Computed values

B20 iron monosilicide, -4.5% [111] uniaxial strain; GW (G0W0 from PBE) (remark: doubtful: the gap is so narrow that the bands may be crossed or inverted); computed lowest direct band-gap energy E_dir 0.102 eV; vs observed: unstrained FeSi (cubic FeSi (B20), P213): smallest direct gap = 0.07 eV (single crystal, 7 K, spectroscopic ellipsometry)
δ′-dititanium nitride in No. 141, +2% equibiaxial strain in (100); GFN1-xTB (tight binding); atomic volume 12.4 Å³ per atom; vs observed: unstrained Ti2N (I41/amd): volume = 12.58 Å³/atom (diffraction)
ordered Mg0.25Zn0.75O in No. 8; PBE0@PBE; computed lowest direct band-gap energy E_dir 3.757 eV; vs observed: Mg0.25Zn0.75O (alloy, P63mc): band gap = 3.83 eV (film, optical absorption)
Pb2HfSnO6 in No. 107, P = 4 GPa; PBEsol; a 5.752 angstrom; c lattice constant 8.197 angstrom; mass per unit volume 9.890 g/cm³; mean nearest-neighbor separation 2.124 angstrom; minimum first-shell distance around O 1.988 angstrom; distance from oxygen to the furthest atom in its first coordination sphere 2.125 angstrom
fluorite-type cobalt disilicide in No. 225; optB88-vdW; atomic volume 12.9 Å³ per atom; vs observed: volume = 12.87 Å³/atom (diffraction)
HfSi3C2Ge2 in No. 156; PET-MAD-S 1.6 (machine-learned potential); frequency of the lowest Γ-point optical mode (negative values denote imaginary frequencies) 38.71 cm^-1
In2GaAlO6 in R3, +3% uniaxial strain along [0001]; PBE; atomic volume 11.3 Å³ per atom
PrFeS3 in Pm-3m; r2SCAN (remark: doubtful: it includes the strain energy of another functional's geometry); ΔHf -1.13 eV per atom